Benchmark for CaIr2B2 (Fddd)

Volume: calculated: HSE12s 14.45 Å³/atom; MACE-MPA-0 (machine-learned potential) 15.07 Å³/atom; DFT-HSE06 14.54 Å³/atom; DFT-PBEsol 14.47 Å³/atom; DFT-PBE 14.86 Å³/atom; DFT-r2SCAN 14.65 Å³/atom; SevenNet-0 (machine-learned potential) 14.91 Å³/atom; r2SCAN+SOC 14.62 Å³/atom; r2SCAN+rVV10 14.54 Å³/atom | expt.: 14.59 Å³/atom (diffraction)